Calculated properties

Compound  Space group  Case  Functional  Remark  Result  experiment
Ag2ZnSiS4  I-4  +0.8% uniaxial strain along [110]  SCAN+rVV10  -  calculated band gap 1.96 eV  unstrained Ag2ZnSiS4 (monoclinic, Pc): band gap 3.28 eV (direct)
In2Ni4Rh2BC  I4/mmm  -  HISS  -  electronic DOS in a window of about ±0.2 eV centered on the Fermi energy 0.391 states/eV per atom  -
MnCu4Se4  I-42m  pressure: 8 GPa  PET-OMat-S (machine-learned potential)  -  mean atomic volume 17.8 Å^3/atom  -
AlGa2P2As  Cm  uniaxially strained by +0.8% along [100]  r2SCAN  -  mean atomic volume 21.2 Å^3/atom  -
ZnTiMg  P4/nmm  -  PBEsol  -  C33 106.7 GPa; C44 60.76 GPa; ν_VRH 0.245; longitudinal acoustic velocity (polycrystalline average) 5.358 km/s; transverse wave speed cT in a polycrystalline solid 3.115 km/s; ΘD (elastic) 398.3 K  -
HgSbO2F  P21/m  -  MS-PBEl  -  reciprocal of the direction-averaged inverse hole effective mass 1.109 mₑ  -
NiAs-type magnesium telluride  P63/mmc  [1-100], [11-20] shear strain component = +3%  r2SCAN+D3(BJ)-ATM  -  static εr 17.5  unstrained MgTe (β, wurtzite, P63mc): static permittivity 6.1
Ga3NSb2  I-4m2  -  HSE06  -  mean atomic volume 21.9 Å^3/atom  -
W7Ti2  P-3m1  -  optB88-vdW  -  mean atomic volume 16.0 Å^3/atom  -
TaW2Mo5  I4/mmm  -  r2SCAN  -  phonon-induced electrical resistivity parallel to the basal plane at 300 K 4.639 uOhm cm; phonon-induced electrical resistivity in the c direction at 300 K 4.608 uOhm cm; electron-phonon coupling constant λ 0.265; electron mean free path at 300 K 19.00 nm  -
NiMnBaAs2  F222  -  PBEsol+DMFT  -  maximum long-time d-shell magnetic moment in the paramagnetic phase 2.555 μB; largest instantaneous d-shell magnetic moment 3.026 μB  -
CdZnZrY  I4/mmm  -  LDA  -  electronic DOS in a window of about ±0.4 eV centered on the Fermi energy 0.887 states/eV per atom  -
ZrP2  P6/mmm  -  r2SCAN  -  mean atomic volume 16.3 Å^3/atom  ZrP2 (Pnma): volume 16.69 Å³/atom (diffraction)
InTlCs2Te2  Pm  m/n superlattice, m = 1, n = 1  r2SCAN  -  calculated density 5.078 g/cm3; mean nearest-neighbor separation 3.335 angstrom; a 6.593 angstrom; unit cell dimension b 4.908 angstrom; c 8.490 angstrom; lattice angle β of the conventional cell 90.00 deg  -
silicon dioxide  C2221  uniaxially strained by +4.5% along [001]  PBEsol  -  static εr 3.9  unstrained SiO2 (amorphous, vitreous silica): static permittivity 3.8 (293 K)
LiHf2N3  P-3m1  -  PBEsol  without LO-TO splitting  highest optical phonon frequency at Γ 646 1/cm  -
GeSi3  Cmcm  (001)-plane biaxial strain: -1.5%  PET-MAD-S 1.6 (machine-learned potential)  -  mean atomic volume 20.3 Å^3/atom  -
LaPdMnGe2  I-4m2  -  PBEsol  -  electronic DOS in a window of about ±0.2 eV centered on the Fermi energy 0.510 states/eV per atom; spin polarization near the Fermi level -1.41 %; Hill shear modulus 51.07 GPa; polycrystalline Young's modulus (Hill) 132.2 GPa; C11 175.6 GPa; C12 59.29 GPa  -
WZrO4  Pc  -  optB88-vdW+U  -  electronic DOS in a window of about ±0.4 eV centered on the Fermi energy 0.374 states/eV per atom  -
SrMgCu2Ag2  P-3m1  -  r2SCAN+SOC  -  E_f -0.08 eV atom⁻¹  -
tin(II) chloride  C2/m  -  r2SCAN+rVV10  -  wavenumber of the lowest-lying optical phonon at the Brillouin zone centre (negative if imaginary) -33.78 1/cm  -
Cd4MgSe5  R3m  -  HISS  -  mean atomic volume 28.0 Å^3/atom  -
AgPtW  P4/nmm  -  WC  -  electronic DOS in a window of about ±0.2 eV centered on the Fermi energy 0.404 states/eV per atom  -
MnFeIrSn  Pmmm  -  WC  -  electronic DOS in a window of about ±0.2 eV centered on the Fermi energy 0.926 states/eV per atom; average band velocity magnitude at EF 2.276 10⁵ m/s; spin polarization near the Fermi level -28.56 %; maximum local spin moment 3.090 μB  -
ZnCd3Mg2Te6  C222  -  GLLB-SC  -  reciprocal of the direction-averaged inverse hole effective mass 0.308 mₑ  -
Sn2Ta2S7Se  P3m1  uniaxially strained by +0.75% along [11-20]  r2SCAN+D3(BJ)  -  a 3.532 angstrom; c 23.88 angstrom; calculated density 5.783 g/cm3; mean nearest-neighbor separation 2.522 angstrom; minimum first-shell coordination distance d_min of S 2.486 angstrom; largest S–ligand distance in the first coordination shell 2.542 angstrom  -
1T-PtS2  P-3m1  -3% biaxial strain in the (10-10) plane  SevenNet-l3i5+D3(BJ) (machine-learned potential)  -  elastic strain energy 12.36 meV per atom; half-trace of the in-plane stress tensor (compression negative) -3.840 GPa  -
CuCs3F6  P-1  pressure: 6 GPa  PBEsol+U  -  magnetization M 0.20 μB per atom  -
IrZn6  Fm-3m  -  PBEsol  -  room-temperature resistivity 31.0 uOhm cm  -
N2SeS2O2  C2/c  -  HSE06+D3(BJ)  without LO-TO splitting  highest optical phonon frequency at Γ 1273 1/cm  -
CdBe4Te5  I-4m2  uniaxially strained by -1.6% along [001]  r2SCAN  without LO-TO splitting  highest optical phonon frequency at Γ 512 1/cm  -
Mo3Si4C7  R3m  -  SevenNet-0 (machine-learned potential)  -  wavenumber of the lowest-lying optical phonon at the Brillouin zone centre (negative if imaginary) 20.37 1/cm  -